Within r²SCAN, the neutral point defect V_Cd (site 3 of 4) in orthorhombic cadmium mercury telluride Cd4Hg3Te7 in Imm2, #44 (28-atom supercell) is found to have a computed maximum gap around the Fermi energy of 0.456 eV and a computed E_gap (HOMO-LUMO) of 0.000 eV. Se substituting for O (site 1 of 4) in GaNbO4 in C2/m (1 in 24) was studied in HSE06, where its computed maximum gap around the Fermi energy equals 3.155 eV and its computed E_gap (HOMO-LUMO) equals 3.155 eV. Within HSE06, the point defect C_O (site 1 of 5) in triclinic CaGe2O5 in P-1, #2 (sublattice concentration 1/20) is found to have a computed maximum gap around the Fermi energy of 3.077 eV, a computed E_gap (HOMO-LUMO) of 3.077 eV, a M_tot per cell of 2 Bohr magnetons and a maximum atom-resolved spin moment of 1.130 Bohr magnetons. Within HSE06, trigonal sodium calcium yttrium fluoride NaCaYF6 in P3, #143 is found to have a computed maximum gap around the Fermi energy of 9.946 eV and a computed E_gap (HOMO-LUMO) of 9.946 eV. tetragonal strontium platinum hydride Sr2PtH4 in I4/mmm, #139 was studied in HSE06, where its computed maximum gap around the Fermi energy equals 1.388 eV and its computed E_gap (HOMO-LUMO) equals 1.388 eV. The neutral point defect V_Se in cubic magnesium zinc selenide MgZn3Se4 in P-43m, #215 (32-atom supercell) was studied in HSE06, where its computed maximum gap around the Fermi energy equals 2.740 eV and its computed E_gap (HOMO-LUMO) equals 2.740 eV. Within B3PW91, the point defect Nb_Se (site 1 of 2) in beta-SeO2 (sublattice concentration 1/8) is found to have a computed maximum gap around the Fermi energy of 2.826 eV, a computed E_gap (HOMO-LUMO) of 2.358 eV, a M_tot per cell of 1 Bohr magnetons and a maximum atom-resolved spin moment of 0.776 Bohr magnetons. Within evGW0@r2SCAN, CdGaSbTe in R3m is found to have a computed maximum gap around the Fermi energy of 0.585 eV and a computed E_gap (HOMO-LUMO) of 0.585 eV. Within HISS, the point defect Y_La in orthorhombic LaInO3 in Pnma, #62 (sublattice concentration 1/8) is found to have a computed maximum gap around the Fermi energy of 5.319 eV and a computed E_gap (HOMO-LUMO) of 5.319 eV. triclinic lithium tin bromide LiSnBr3 in P-1, #2 was studied in r2SCANh, where its computed maximum gap around the Fermi energy equals 3.368 eV and its computed E_gap (HOMO-LUMO) equals 3.368 eV. The point defect N_P (site 1 of 5) in trigonal Ga5AlP5As in P3m1, #156 (sublattice concentration 1/15) was studied in HSE06, where its computed maximum gap around the Fermi energy equals 1.078 eV and its computed E_gap (HOMO-LUMO) equals 1.078 eV. The point defect Si_C in monoclinic TlBC4N4 in C2/c, #15 (sublattice concentration 1/16) was studied in LDA, where its computed maximum gap around the Fermi energy equals 1.993 eV and its computed E_gap (HOMO-LUMO) equals 1.993 eV. Within HISS+SOC, a 2D slab of Mo2SSe3 is found to have a computed maximum gap around the Fermi energy of 2.002 eV and a computed E_gap (HOMO-LUMO) of 2.002 eV. Within HSE06, the neutral point defect V_Mg in tetragonal Rb-Mg-Bi compound RbMg4Bi3 in P4/mmm, #123 (32-atom supercell) is found to have a computed maximum gap around the Fermi energy of 0.666 eV and a computed E_gap (HOMO-LUMO) of 0.000 eV. The point defect F_O (site 2 of 4) in orthorhombic SiO2 in Pmma, #51 (sublattice concentration 1/24) was studied in evGW@r2SCAN (remark: doubtful: the cell's symmetry or starting geometry may have kept it from a lower structure), where its computed maximum gap around the Fermi energy equals 5.496 eV and its computed E_gap (HOMO-LUMO) equals 5.496 eV. In experiments on undoped SiO2 (phase not stated), the band gap is 9.0 eV (indirect). trigonal Ge3SeTe2 in P3m1, #156 was studied in PBEsol, where its computed maximum gap around the Fermi energy equals 0.468 eV and its computed E_gap (HOMO-LUMO) equals 0.468 eV. Within HSE06, the point defect Cl_S in monoclinic KNa2PO3S in Cm, #8 (sublattice concentration 1/4) is found to have a computed maximum gap around the Fermi energy of 2.446 eV, a computed E_gap (HOMO-LUMO) of 2.446 eV, a M_tot per cell of 1 Bohr magnetons and a maximum atom-resolved spin moment of 0.143 Bohr magnetons. S substituting for P (site 2 of 2) in Hg2Ge2P3As in C2 (1 in 12) was studied in HSE06, where its computed maximum gap around the Fermi energy equals 0.374 eV and its computed E_gap (HOMO-LUMO) equals 0.000 eV. The point defect Ge_As in tetragonal Ga3AlP2As2 in P-4m2, #115 (sublattice concentration 1/8) was studied in HSE06, where its computed maximum gap around the Fermi energy equals 1.337 eV, its computed E_gap (HOMO-LUMO) equals 0.000 eV and its maximum atom-resolved spin moment equals 0.213 Bohr magnetons. Within MGGAC, the neutral point defect Zn_i in rhombohedral ZnSiN2 in R3m, #160 (28-atom supercell) is found to have a computed maximum gap around the Fermi energy of 2.068 eV and a computed E_gap (HOMO-LUMO) of 2.068 eV. Within RS-DDH, Bi substituting for Sb in CdSbP in C2 (1 in 8) is found to have a computed maximum gap around the Fermi energy of 0.486 eV and a computed E_gap (HOMO-LUMO) of 0.486 eV. The point defect Se_S (site 3 of 3) in hexagonal La3CuSiS7 in P63, #173 (sublattice concentration 1/28) was studied in PBEsol0, where its computed maximum gap around the Fermi energy equals 3.236 eV and its computed E_gap (HOMO-LUMO) equals 3.236 eV. monoclinic scandium indium aluminum nitride Sc3InAl2N6 in Pm, #6 was studied in HSE06, where its computed maximum gap around the Fermi energy equals 2.253 eV and its computed E_gap (HOMO-LUMO) equals 2.253 eV. A 2D slab of PdGeS3 was studied in HSE03 (remark: doubtful: this method may have relaxed the cell to another structure than the given one), where its computed maximum gap around the Fermi energy equals 2.619 eV and its computed E_gap (HOMO-LUMO) equals 2.619 eV. pyrite-type MgO2 was studied in OFR2, where its computed maximum gap around the Fermi energy equals 4.000 eV and its computed E_gap (HOMO-LUMO) equals 4.000 eV. As measured, MgO2 (Pa-3) has an optical gap of 4.41 eV (nanostructure, UV-Vis absorption). Within r²SCAN, the point defect Si_Sn in monoclinic ZnSnGe2O7 in C2, #5 (sublattice concentration 1/4) is found to have a computed maximum gap around the Fermi energy of 2.953 eV and a computed E_gap (HOMO-LUMO) of 2.953 eV. Within rev-vdW-DF2, the point defect Zn_In in monoclinic indium gallium aluminum phosphide InGa2AlP4 in Pm, #6 (sublattice concentration 1/4) is found to have a computed maximum gap around the Fermi energy of 1.114 eV and a computed E_gap (HOMO-LUMO) of 0.000 eV. The point defect Ga_Ge in monoclinic ZnInGeN3 in P21, #4 (sublattice concentration 1/6) was studied in PBEsol, where its computed maximum gap around the Fermi energy equals 0.814 eV and its computed E_gap (HOMO-LUMO) equals 0.000 eV. triclinic SrBiBS4 in P-1, #2 was studied in vdW-DF-cx, where its computed maximum gap around the Fermi energy equals 1.719 eV and its computed E_gap (HOMO-LUMO) equals 1.719 eV. The neutral point defect O_i in orthorhombic BaUSi2O8 in Cmcm, #63 (24-atom supercell) was studied in HSE06, where its computed maximum gap around the Fermi energy equals 2.053 eV, its computed E_gap (HOMO-LUMO) equals 1.397 eV and its maximum atom-resolved spin moment equals 1.310 Bohr magnetons. triclinic lead cadmium tin selenide PbCdSn2Se4 in P-1, #2 was studied in HSE06, where its computed maximum gap around the Fermi energy equals 0.770 eV and its computed E_gap (HOMO-LUMO) equals 0.770 eV. Within HSE06, the point defect Cu_Zn (site 3 of 3) in monoclinic zinc molybdenum oxide Zn3Mo2O9 in P21/m, #11 (sublattice concentration 1/6) (remark: doubtful) is found to have a computed maximum gap around the Fermi energy of 3.439 eV.